DFT results

Task: estimate the PET-OMat-S (machine-learned potential) result for PdCuNiSn in No. 216.
Answer: volume 14.8 Å³/atom

Task: estimate the GFN1-xTB (tight binding) result for R8 Ge in R-3.
Answer: density of states within about 0.2 eV of the Fermi level 0.089 states/eV per atom, shear modulus (Hill average) 34.15 GPa, Young's modulus (Hill average) 86.07 GPa, energy relative to the P63/mmc structure 148.7 meV/atom, Poisson's ratio (Hill average) 0.260 and Vickers hardness (empirical estimate) 5.157 GPa
In experiments on Ge (Fd-3m), the shear modulus is 54.5 GPa (isotropic aggregate from single-crystal elastic constants) and the Young's modulus is 130.3 GPa (298 K, quasi-isotropic). In experiments on Ge (diamond, Fd-3m), the Poisson's ratio is 0.26 (300 K) and the Knoop hardness is 800 kgf/mm² (298 K).

Q: What does GGA-PBEsol give for a sheet of GaTe (on the lattice of GaSe)?
A: The mean electron mass is 0.27 m_e.

Task: estimate the GGA-PBE result for 1H-CaAlSi (biaxial ε$_{∥}$ = +1%, (0001) plane).
Answer: volume 22.7 Å³/atom

Task: estimate the GGA-PBEsol result for Al$_{2}$NP in No. 8 (lattice fixed to that of Ga$_{2}$NP) (remark: doubtful: the result may have an error that comes from the set-up or the analysis).
Answer: mean distance from the Al site to its first shell of neighbours 2.118 Å

Task: estimate the HSE06@PBE result for MgZnSnO4 in Imma.
Answer: calculated band gap 3.34 eV

Task: estimate the HSEsol result for cuprite (cuprous oxide) (uniaxially strained by +1.5% along [111]).
Answer: calculated smallest direct gap 2.018 eV
Measurements on unstrained Cu2O (Pn-3m) find a band gap of 2.2 eV (0 K).

Q: What does LDA give for copper gallium diselenide (CuGaSe$_{2}$) in No. 123?
A: The volume is 17.3 Å³/atom.
Measurements on CuGaSe2 (I-42d) find a volume of 21.76 Å³/atom (293 K, diffraction).

Q: What does LDA give for a sheet of ZrS2 (+4.8% uniaxial strain in its plane, at right angles to a shortest lattice vector, other dimensions held)?
A: The ionization energy is 6.41 eV.

Q: What does LDA (VWN) give for 3R-NbS2 in R3m?
A: The density of states within about 0.2 eV of the Fermi level is 0.859 states/eV per atom and the mean Fermi velocity is 2.548 10⁵ m/s.

Q: What does rev-vdW-DF2 give for 1T-hafnium diselenide (biaxial ε$_{∥}$ = +1.5%, (0001) plane)?
A: The energy relative to the unstrained cell is 4.532 meV/atom and the mean in-plane stress, positive in tension is 1.957 GPa.

Q: What does vdW-DF give for Nb$_{3}$VO$_{8}$ in No. 65 (remark: not the ground state)?
A: The net moment is 0.27 μB/atom.

Task: estimate the LDA result for zinc-blende AlP in F-43m (+1.6% biaxial strain in the (001) plane).
Answer: mean electron mass 0.34 m_e

Q: What does HSE06 give for Li$_{2}$HgI$_{4}$ in No. 111?
A: The calculated band gap is 2.61 eV.

Q: What does LDA give for SnSi2Ge3 in P3m1 (+0.5% uniaxial strain along [0001])?
A: The lowest optical phonon at the zone centre (negative if imaginary) is 49.72 cm⁻¹.

Q: What does GGA-PBEsol give for PbGeSi$_{14}$ in No. 111 (biaxial ε$_{∥}$ = -2%, (100) plane)?
A: The lattice constant c is 10.84 Å, the density is 3.387 g/cm³, the mean distance to the nearest neighbour is 2.359 Å, the shortest distance from Ge to its first shell of neighbours is 2.366 Å, the longest distance from Ge to its first shell of neighbours is 2.366 Å and the strain normal to the (100) plane is 1.684 %.

Q: What does LDA give for Ag3CuCl2Br2 in R-3m?
A: The bulk modulus is 75 GPa.

Task: estimate the PBEsol+D3 result for sodium magnesium fluoride (NaMgF$_{3}$) in No. 63 (input geometry: Cmc2_1, No. 36).
Answer: volume 11.0 Å³/atom
In the lab, NaMgF3 (Pnma) shows a volume of 11.17 Å³/atom (125 K, diffraction).

Q: What does HSE06@PBE give for GaB$_{5}$N$_{4}$P$_{2}$ in No. 38 (under 3 GPa)?
A: The calculated smallest direct gap is 1.163 eV.

Q: What does GGA-PBE give for a sheet of WSSe (-1.5% biaxial strain in its plane) (remark: doubtful)?
A: The ionization energy is 5.77 eV.

Task: estimate the r²SCAN result for an ultrathin sheet of Ga$_{2}$TeSe.
Answer: calculated smallest direct gap 1.711 eV

Q: What does r²SCAN give for ScInAlN3 in P3m1 (+0.75% uniaxial strain along [11-20]) (remark: doubtful)?
A: The mean electron mass is 0.67 m_e.

Q: What does GGA-PBEsol give for Ga3Sb2N in Cc?
A: The mean distance from the Sb site to its 4 nearest neighbours is 2.646 Å.

Task: estimate the GGA-PBEsol result for MgZnSSe in No. 156.
Answer: lowest optical phonon at the zone centre (negative if imaginary) 58.89 cm⁻¹ and mean electronic relative permittivity 5.497